First-principles data

We ran MACE-MPA-0 (machine-learned potential) on HfZrTiN3 (C2/m) and found that its transverse acoustic velocity vT in polycrystalline form is 3.854 km s⁻¹ and its θD from elastic constants is 570.8 K.
When In2NAs (R3m) (+1% uniaxial strain along [0001]) is calculated with MACE-MPA-0 (machine-learned potential), the energy relative to the unstrained structure is 0.701 meV/atom and the σ (uniaxial, tension positive) is 1.016 GPa.
When Mg2HgS2Se (Cm, #8) is calculated with MACE-MPA-0 (machine-learned potential), the mean atomic volume is 25.8 Å³/atom.
We ran GGA-PBEsol on body-centered cubic Ag and found that its D(EF) is 0.285 states/eV per atom, its average electron speed at the Fermi level is 13.78 10⁵ m/s, its C11 is 110.0 GPa, its C12 is 120.6 GPa and its C44 is 68.25 GPa.
We ran SevenNet-l3i5 (machine-learned potential) on LaCoO3 (Imma, #74) and found that its mean atomic volume is 12.0 Å³/atom. When LaCoO3 (Pm-3m) is measured, the volume is 11.15 Å³/atom (diffraction).
We ran GGA-PBEsol on Ga2PAs (P3m1) and found that its mean atomic volume is 21.3 Å³/atom.
When Zn2SnSiO6 (R3, #146) is calculated with GGA-PBEsol, the mean atomic volume is 9.9 Å³/atom.
When K4SbTaO6 (P3, #143) (uniaxial [0001] strain of -1.5%) is calculated with GGA-PBE, the lowest ω_opt(Γ) (< 0 if imaginary) is 59.57 1/cm.
We ran MACE-MPA-0 (machine-learned potential) on LiNiSn2 (P-3m1, #164) and found that its incompressibility is 37 GPa.
We ran GGA-PBE on Zr3VN4 (Pm-3m, #221) (biaxially strained by +1% in the (001) plane, cell otherwise fixed) and found that its DOS within ~0.4 eV of EF is 0.287 states/eV per atom, its largest single-site spin moment (m_max) is 1.706 μB, its energy relative to the unstrained structure is 4.240 meV/atom and its mean biaxial stress (tension positive) is 5.883 GPa.
We ran rev-vdW-DF2 on PdCuSnBi (P3m1) and found that its mean atomic volume is 21.8 Å³/atom.
When HfZrNi2Si4 (Pm, #6) ((001) biaxial strain, ε = -3%) is calculated with GGA-PBE, the computed energy gap is 0.00 eV.
When GeSi6C7 (R3m) (+0.5% uniaxial strain along [11-20]) is calculated with HSE06+D3(BJ), the computed energy gap is 2.54 eV.
When Bi3N5 (Imm2, #44) is calculated with PET-OMat-S (machine-learned potential), the lowest ω_opt(Γ) (< 0 if imaginary) is 66.57 1/cm.
When Ba2ZrTiO6 (Pmm2, #25) (+2.25% shear deformation between [001] and [100]) is calculated with rigid-ion Morse (force field) (remark: doubtful), the energy relative to the unstrained structure is 2.148 meV/atom and the shearing stress is 2.208 GPa.
We ran GGA-PBE on In2GaAlO6 (P-6m2, #187) (biaxially strained by -4.5% in the (0001) plane, cell otherwise fixed) and found that its mean nearest-neighbor separation is 1.930 angstrom, its smallest first-neighbour distance of oxygen is 1.835 angstrom and its longest O bond length in the first coordination shell is 2.147 angstrom.